* PbCd2ZnSe4 (space group Pm), +2.4% biaxial strain in the (001) plane: HSE06 lattice constant a 7.627 Å, lattice constant b 4.366 Å, lattice constant c 7.205 Å, density 5.646 g/cm³, mean distance to the nearest neighbour 2.609 Å, shortest distance from Zn to its first shell of neighbours 2.447 Å
* MnTlAl$_{2}$ (space group I4/mmm, #139): r2SCAN (remark: not the ground state) volume 18 Å³/atom
* Pt2NaKRb2C4 (space group Cm): r2SCANh calculated band gap 1.5 eV
* TaNiCu$_{2}$ (space group P4mm, #99): PBEsol (remark: without LO-TO splitting) top optical phonon 255 cm-1
* BaAg$_{2}$ (space group P6/mmm, #191): r2SCAN volume 30 Å³/atom; vs experiment: BaAg2 (Imma): volume 28.16 Å³/atom (diffraction)
* Mg2Cd3S3Se2 (space group R3m), -3% biaxial strain in the (0001) plane: r2SCAN volume 25 Å³/atom
* AgCuIn$_{2}$Te$_{4}$ (space group I$\bar{4}$2m, #121), (001) in-plane biaxial strain of +2%, no out-of-plane cell relaxation: HSE06 calculated smallest direct gap 0.596 eV, energy relative to the unstrained cell 7.365 meV/atom, mean in-plane stress, positive in tension 1.747 GPa
* TiTa$_{7}$ (space group P4/mmm, #123), in the unit cell of TiMo$_{7}$: LDA density of states within about 0.2 eV of the Fermi level 1.370 states/eV per atom
* Ag2ZnCl4 (space group I-42m): PBEsol energy of formation -0.7 eV/atom
* RuPt (space group Pmmn, #59): HISS volume 14 Å³/atom
* In3GaN3Sb (space group Cm): PBEsol calculated band gap 0.0 eV
* K$_{2}$MoF$_{5}$ (space group P4/mmm, #123): TPSS (remark: not the ground state; doubtful) hole mass (harmonic mean over directions) 2.876 m_e